Calculations on Sr2Ir2Zn3Cd (Pm) with MACE-MPA-0 (machine-learned potential) yield a volume of 23.9 Å³/atom. Calculations on In₄NP₃ (R3m) ((0001) biaxial strain, ε_∥ = +3%, ε_⊥ = 0) with DFT-PBEsol yield a lowest optical phonon at the zone centre (negative if imaginary) of 42.64 cm⁻¹. Calculations on PdGeTe₄ (P2/m) with r2SCAN+rVV10 (remark: without LO-TO splitting) yield a top optical phonon of 190 cm-1. Calculations on ordered MgSi₀.₅Ge₀.₅P₂ (I4̄) with PET-OMat-S (machine-learned potential) (remark: without LO-TO splitting) yield a top optical phonon of 450 cm-1. Calculations on GeNb₃C₃Sn (Pmm2) with rVV10 (remark: without LO-TO splitting) yield a top optical phonon of 628 cm-1. In experiments on SiO2 (P3121), the volume is 12.58 Å³/atom (diffraction). Calculations on silicon dioxide (Ibam) with MACE-MPA-0 (machine-learned potential) yield a volume of 13.8 Å³/atom. Calculations on YCd2AsO6 (R3) with DFT-PBEsol yield a mean electron mass of 0.28 m_e. With DFT-r2SCAN, we obtain for CuBa₂O₃ (Immm) (uniaxial strain ε = +1% along [001]) a longest distance from Cu to its first shell of neighbours of 2.053 Å and a mean transverse strain of -0.316 %. Calculations on AuYP (P6̄m2) with SevenNet-0 (machine-learned potential) yield a volume of 20.5 Å³/atom. With DFT-r2SCAN, we obtain for HfZr2GeO8 (Cmm2) (remark: without LO-TO splitting) a top optical phonon of 799 cm-1. Calculations on ordered Cd₀.₇₅Zn₀.₂₅Se₀.₅Te₀.₅ (Amm2) with DFT (LDA) (remark: doubtful: the gap is so narrow that the bands may be inverted) yield a mean electron mass of 0.03 m_e. Calculations on KTiF5 (Immm) with DFT-r2SCAN yield a volume of 18.0 Å³/atom.